r²SCAN0 gives double perovskite Cs2TlAgBr6 a volume of 34.4 Å³ per atom.
PBE+D3 predicts that rubidium titanyl phosphate (RbTiO(PO4)) (space group Pna21) has a volume of 14.1 Å³ per atom. In the lab, RbTiO(PO4) (Pna21) shows a volume of 14.00 Å³/atom (diffraction).
revPBE+D3 gives bixbyite indium oxide a volume of 13.4 Å³ per atom. When it is measured, the volume is 12.94 Å³/atom (diffraction).
r²SCAN0 gives indium fluoride (InF3) (space group R-3c) a volume of 15.3 Å³ per atom. Experiment gives InF3 (R-3c) a volume of 15.19 Å³/atom (diffraction).
rVV10 gives tetragonal palladium sulfide a volume of 18.1 Å³ per atom. Measurements on it find a volume of 17.08 Å³/atom (diffraction).
r2SCAN gives CsCuZrS3 (cesium copper zirconium sulfide) (space group Cmcm) a volume of 24.2 Å³ per atom.
PBE0 gives zinc arsenide (Zn3As2) (space group P42/nmc) a volume of 20.7 Å³ per atom. When it is measured, the volume is 20.33 Å³/atom (diffraction).
BLYP gives nickel sulfate (NiSO4) (space group Cmcm) a volume of 11.6 Å³ per atom. Experiment gives it a volume of 10.68 Å³/atom (diffraction).
revTPSS predicts that cesium sodium bismuth chloride (Cs2NaBiCl6) (space group Fm-3m) has a volume of 33.1 Å³ per atom. Experimentally, it has a volume of 31.87 Å³/atom (298 K, diffraction).
r²SCAN+D4 gives bismuthinite (bismuth sulfide) (space group Pnma) a volume of 25.3 Å³ per atom. Experiment gives it a volume of 24.91 Å³/atom (diffraction).
r²SCAN+rVV10 gives ZrMo2 Laves phase a volume of 18.1 Å³ per atom. Experiment gives ZrMo2 (Fd-3m) a volume of 18.20 Å³/atom (diffraction).
PBE gives Heusler Pd2HfAl (space group Fm-3m) a volume of 16.6 Å³ per atom.